Simulation summary

Compound & Space group & System & Functional & Remark & Result & experiment \\
\hline
HfS$_{2}$SnTe$_{2}$ & - & sheet & RPBE & - & mean density of states in a window of roughly ±0.2 eV centred on E$_{F}$ 0.251 states/eV per atom & - \\
bismuth selenide & - & sheet & PBE+D3(BJ) & - & computed E$_{g}$^dir 1.281 eV & - \\
Ir$_{3}$Nb & Pm$\bar{3}$m, cubic & fixed ZrIr$_{3}$ cell & RPBE & - & mean density of states in a window of roughly ±0.2 eV centred on E$_{F}$ 0.429 states/eV per atom; Fermi-surface average of v$_{F}$ 5.571 10⁵ m/s & - \\
Ag$_{2}$Cu$_{4}$Ni & I4mm, tetragonal & biaxial ε$_{∥}$ = -1.5%, (001) plane & EAM (force field) & - & energy relative to the unstrained structure 0.930 meV per atom; mean biaxial stress (tension positive) -0.789 GPa & - \\
ordered PbS$_{0.5}$Se$_{0.5}$ & R$\bar{3}$m, rhombohedral & under 3 GPa pressure & DFT (PBE) & without LO-TO splitting & top zone-centre optical mode 195 cm⁻¹ & - \\
hafnium monosilicide & Cmmm, orthorhombic & fixed TiSi cell & DFT (r2SCAN) & - & average nearest-neighbour interatomic distance 2.629 Å; average of the 12 shortest interatomic distances from the Hf site 2.741 Å & - \\
ordered Sn$_{0.125}$Ge$_{0.625}$Si$_{0.25}$ & P3m1, trigonal & - & GFN1-xTB (tight binding) & - & mean density of states in a window of roughly ±0.2 eV centred on E$_{F}$ 0.103 states/eV per atom & - \\
cubic SrZrO3 & Pm-3m & - & GW (G₀W₀@LDA) & - & computed band-gap energy 5.14 eV & - \\
WHfO4 & Pnc2 & - & RPBE & - & mean density of states in a window of roughly ±0.4 eV centred on E$_{F}$ 0.622 states/eV per atom & - \\
P-gold(I) bromide & - & - & DFT-LDA & - & harmonic average of the effective mass of holes over crystal directions 0.654 m_e & - \\
TeSe5 & C2 & at 3 GPa & PET-OMAD-S+D3(BJ) (machine-learned potential) & - & volume per atom 22.2 Å^3/atom & - \\
CGeSi$_{2}$ & P$\bar{4}$m2, tetragonal & biaxial ε$_{∥}$ = +1%, (001) plane & LDA (VWN) & - & mean density of states in a window of roughly ±0.2 eV centred on E$_{F}$ 0.178 states/eV per atom & - \\
ordered InP$_{0.25}$Sb$_{0.75}$ & P$\bar{4}$m2, tetragonal & - & PBEsol+D3(BJ) & doubtful: it includes the strain energy of another functional's geometry & ΔH$_{f}$ 0.00 eV per atom & - \\
K3Co2Cl7 & I4/mmm & - & DFT (PBE) & doubtful & mean density of states in a window of roughly ±0.4 eV centred on E$_{F}$ 0.655 states/eV per atom; near-E$_{F}$ spin polarization -83.46 % & - \\
WMo3S5Se3 & Pm & +3% uniaxial strain along [010], other dimensions held & PBE+D3(BJ) & - & average nearest-neighbour interatomic distance 2.432 Å; shortest S nearest-neighbour distance 2.391 Å; maximum distance from S to its first-shell neighbors 2.431 Å & - \\
B$_{2}$Te$_{5}$ & I4/m, tetragonal & - & AM05 & - & volume per atom 26.2 Å^3/atom & - \\
BaSnO3 & Pm-3m & on the lattice of BaFeO3 & DFT (r2SCAN) & - & Voigt–Reuss–Hill shear modulus 150.5 GPa; Hill Young's modulus E$_{H}$ 386.6 GPa; elastic stiffness coefficient c$_{11}$ 542.8 GPa; elastic stiffness coefficient c$_{12}$ 177.2 GPa; elastic stiffness coefficient c$_{44}$ 132.1 GPa & unstrained BaSnO3 (Pm-3m): Young's modulus 244 GPa (powder, ultrasonic pulse-echo); unstrained BaSnO3 (cubic, Pm-3m): shear modulus 99.9 GPa (ceramic, 298 K, about 95% dense) \\
CoAgCu & Imm2 & - & DFT (r2SCAN) & - & computed band-gap energy 0.00 eV & - \\
indium monosulfide & - & sheet & HSE06@PBE & - & VBM depth below vacuum 6.91 eV & - \\
ordered W$_{0.5}$Mo$_{0.5}$O$_{3}$ & Pm, monoclinic & uniaxial [010] strain of +2.4%, laterally clamped & rVV10 & - & energy relative to the unstrained structure 6.421 meV per atom; uniaxial stress (tension positive) 6.590 GPa & - \\
AlB2-type ZrB2 & P6/mmm & - & rSCAN & - & volume per atom 10.2 Å^3/atom & volume 10.18 Å³/atom (diffraction) \\
rhombohedral Al4C3 & R-3m & +4.5% biaxial strain in the (0001) plane, other dimensions held & DFT (r2SCAN) & - & harmonic average of the effective mass of holes over crystal directions 0.643 m_e & - \\
Al$_{4}$CuRu & Cmmm, orthorhombic & biaxial ε$_{∥}$ = -1.5%, (100) plane & LDA+SOC & - & mean density of states in a window of roughly ±0.2 eV centred on E$_{F}$ 0.315 states/eV per atom & - \\
Pb2ZrSnO6 & Cm & - & DFT (PBEsol) & - & shortest O nearest-neighbour distance 2.015 Å; maximum distance from O to its first-shell neighbors 2.159 Å & - \\